Computed values

Formula	Space group	System	Functional	Result	measured
Cu3Sn2Sb	P4/mmm	-	r²SCAN	reflectivity at 589 nm 79.99 %; k (589 nm) 5.049; refractive index at 193 nm 0.656; k (193 nm) 2.241	-
AgH₂OCl	Pmma, #51	-	GGA-PBEsol	theoretical smallest direct gap 1.435 eV	-
alpha-oxygen (O)	-	initial structure: C2/c	OFR2	net magnetic moment μ 1.00 μ_B/atom	-
Sr2Cu2MgO2Se2	I4/mmm	at 8 GPa	HSE	theoretical energy band gap 2.92 eV	-
lead cadmium telluride Pb₄CdTe₅	I4/mmm, #139	-	HSE	strong optical absorption onset E_onset at 10 μm⁻¹ 1.608 eV; reflectivity at 589 nm 62.20 %; refractive index at 589 nm 6.249; k (589 nm) 3.685; refractive index at 193 nm 1.252; k (193 nm) 1.366	-
LiS (lithium disulfide)	F-43m, #216	-	PET-OMat-S (machine-learned potential)	formation energy per atom -0.36 eV atom⁻¹	-
Pb₃Mg₂Se₃S₂	Imm2, #44	uniaxial [100] strain of -1.5%	HSE	volume 24.8 Å3/atom	-
thallium manganese tin telluride Tl₂MnSnTe₄	I-42m, #121	-	MACE-MPA-0 (machine-learned potential)	volume 34.3 Å3/atom	volume = 31.72 Å³/atom (175 K, diffraction)
Zr2WGe2	P4/mbm	-	GGA-PBEsol	theoretical energy band gap 0.00 eV	-
Ir4Zn3Sn	I4/mmm	-	r²SCAN	volumetric mass density 15.68 g cm⁻³; average nearest-neighbor distance ⟨dNN⟩ 2.618 Å; unit-cell parameter a 4.337 Å; length of lattice vector c 12.20 Å; mean Ir-site bond distance (CN = 14) 2.827 Å	-
Sn₂Al₃Ca₃SbO₁₄	P321, #150	-	MACE-MPA-0 (machine-learned potential)	second-order elastic constant C44 32.20 GPa; νH 0.384; vL (polycrystal) 5.380 km/s; polycrystalline transverse sound velocity 2.337 km/s; Debye temperature from elastic wave velocities 331.9 K	-
Cs₂GeF₆ (cesium hexafluorogermanate)	Fm-3m, #225	-	G0W0+BSE	exciton binding energy (lowest direct state) 2.777 eV; photon energy of the first optically allowed exciton resonance 8.874 eV; refractive index n at 589 nm with electron-hole interaction 1.446	-